Crystal	Space group	Case	lab value	Method	Remark	Volume [Å³ per atom]
LiAuS	#70	+3% biaxial strain in the (100) plane	unstrained LiAuS (Fddd): volume 18.69 Å³/atom (153 K, diffraction)	DFT-PBE	-	20.0
TiSiC2	#186	+1.5% biaxial strain in the (0001) plane	-	DFT-PBEsol	-	11.8
Sn3Si7	#119	+1.5% uniaxial strain along [001]	-	DFT-r2SCAN	-	24.1
PtNi3Al4	#123	-3% uniaxial strain along [110]	-	DFT-PBEsol	-	12.3
AuCuSnSb	#156	-	-	PET-MAD-S 1.6 (machine-learned potential)	-	21.1
InPbSi	P63/mmc	at 1 GPa	-	DFT-r2SCAN	-	24.2
Cd2SSe	P-4m2	P-4m2 order with 67% unlike pairs	-	DFT-PBEsol	-	26.5
V2W3N5	P-6m2	-	-	rSCAN	-	9.5
CrTiCN	#160	+1% biaxial strain in the (0001) plane	-	DFT-PBEsol	not the ground state	9.1
wurtzite GaAs	#186	-1.5% biaxial strain in the (0001) plane	unstrained GaAs (F-43m): volume 22.59 Å³/atom (diffraction)	GFN1-xTB (tight binding)	-	23.5
rock-salt LaS	-	+2% biaxial strain in the (001) plane	unstrained LaS (Fm-3m): volume 25.08 Å³/atom (diffraction)	DFT-PBE	-	26.3
PbZrO3	P4mm	+1.5% biaxial strain in the (100) plane	unstrained PbZrO3 (Pbam): volume 14.25 Å³/atom (300 K, diffraction)	PW91	-	15.2
Ta3Nb3C2N4	Cm	at 5 GPa	-	DFT-PBEsol	-	10.4
PtAgRu3	#160	-	-	PET-OMAD-S (machine-learned potential)	-	14.3
CoNi2Si6	#139	at 4.5 GPa	-	DFT-PBEsol	-	12.4
SrAgOF	#129	-	-	SevenNet-0 (machine-learned potential)	-	16.2
IrPtGeSi	#6	+1.2% biaxial strain in the (001) plane	-	PET-OMAD-S (machine-learned potential)	-	15.2
ZnTe	P63mc	-	ZnTe (F-43m): volume 28.22 Å³/atom (diffraction)	DFT (LDA)	-	27.0
SnCdS2	#123	-	-	DFT (LDA)	-	21.0
MgScGaSnN4	#6	+2.4% biaxial strain in the (100) plane	-	PW91	-	14.3
CsCl-type CaHg	#221	-	-	SevenNet-l3i5 (machine-learned potential)	-	27.6
KLaZr2O6	#121	+1.6% biaxial strain in the (001) plane	-	PET-MAD-S 1.6 (machine-learned potential)	-	14.2
rock-salt CaTe	Fm-3m	-	volume 31.93 Å³/atom (diffraction)	PET-OMAD-S (machine-learned potential)	-	31.1
Co2NiCu	#160	+0.8% biaxial strain in the (10-10) plane	-	MACE-MPA-0 (machine-learned potential)	-	11.3